Computed values

Dy$_{2}$Ni$_{3}$B$_{6}$ in Cmmm by r2SCAN -> cell volume per atom 10.4 Å³/atom
Ir3ZnB2 in P42/mmc by r2SCAN -> cell volume per atom 11.8 Å³/atom
PrRh2P2 in P4/nmm by r2SCAN -> cell volume per atom 16.7 Å³/atom
Sr$_{4}$Y$_{6}$Pt$_{7}$Si$_{3}$ in Amm2, no spin by r2SCAN+rVV10 -> cell volume per atom 23.6 Å³/atom
AcPd$_{2}$Pb in Pmma by r2SCAN+rVV10 -> cell volume per atom 24.0 Å³/atom
YGaGeO$_{5}$ in Pbam by r2SCAN -> cell volume per atom 10.9 Å³/atom
zirconium triselenide in P2$_{1}$/m by r2SCAN+D4 -> cell volume per atom 24.4 Å³/atom; vs experiment: volume 23.89 Å³/atom (diffraction)
KAlTe$_{2}$ in I4/mcm by r2SCAN+rVV10 -> cell volume per atom 31.8 Å³/atom
HgTh(AsO4)2 in I-4m2 by r2SCAN+rVV10 -> cell volume per atom 13.9 Å³/atom
Pb6HBr13 in C2/m by r2SCAN+rVV10 -> cell volume per atom 30.8 Å³/atom
Sc$_{2}$O$_{2}$Se in P-3m1 by r2SCAN -> cell volume per atom 14.3 Å³/atom
TiMoRu$_{2}$P$_{2}$ in P2$_{1}$/m by r2SCAN -> cell volume per atom 13.6 Å³/atom
Pd$_{4}$Pb$_{5}$ in R3m by r2SCAN+rVV10 -> cell volume per atom 22.8 Å³/atom
Ca$_{3}$In$_{2}$O$_{6}$ in C2/m by r2SCAN -> cell volume per atom 13.8 Å³/atom
La$_{3}$Fe$_{2}$H$_{13}$ in R-3m by r2SCAN -> cell volume per atom 11.8 Å³/atom
SrPdF$_{4}$ in I4/mcm by r2SCAN -> cell volume per atom 15.1 Å³/atom
RbVO$_{2}$(OH)$_{2}$ in Fdd2 by r2SCAN -> cell volume per atom 14.7 Å³/atom
Ba2 Cu3 Er1 in P3m1 by PBEsol -> cell volume per atom 29.8 Å³/atom
CsPt$_{2}$Au in P6$_{3}$/mmc by r2SCAN -> cell volume per atom 29.1 Å³/atom
rock-salt barium telluride in Fm-3m by r2SCAN+rVV10 -> cell volume per atom 43.2 Å³/atom; vs experiment: volume 42.62 Å³/atom (diffraction)
TlPbErO3 in Pnma by PBEsol -> cell volume per atom 17.5 Å³/atom
PrNiH$_{3}$ in Cmcm by r2SCAN -> cell volume per atom 10.7 Å³/atom
Ca$_{2}$AlAsO$_{6}$ in Fm-3m by r2SCAN+rVV10 -> cell volume per atom 10.0 Å³/atom
AcAsO$_{4}$ in P2$_{1}$/c by r2SCAN -> cell volume per atom 14.9 Å³/atom